Simulation summary

When Ti2ZrN3 (P2/m) is calculated with DFT-PBEsol, the formation energy from the elements is -1.90 eV atom⁻¹. When ordered TiSe0.5S0.5 (P-6m2) is calculated with PBEsol+SOC (remark: doubtful: it includes the strain energy of another functional's geometry), the formation energy from the elements is -1.40 eV atom⁻¹. We ran DFT (LDA) on an atomically thin sheet of PtMoSe2Te2 (remark: doubtful: this method may have relaxed the cell to another structure than the given one) and found that its conduction band minimum below the vacuum level is 5.01 eV. We ran SevenNet-l3i5 (machine-learned potential) on 8H-ZnS (-2% biaxial strain in the (0001) plane) and found that its average volume per atom is 19.7 Å3/atom. Experimentally, unstrained ZnS (8-layer polytype, P63mc) has a volume of 19.71 Å³/atom (diffraction).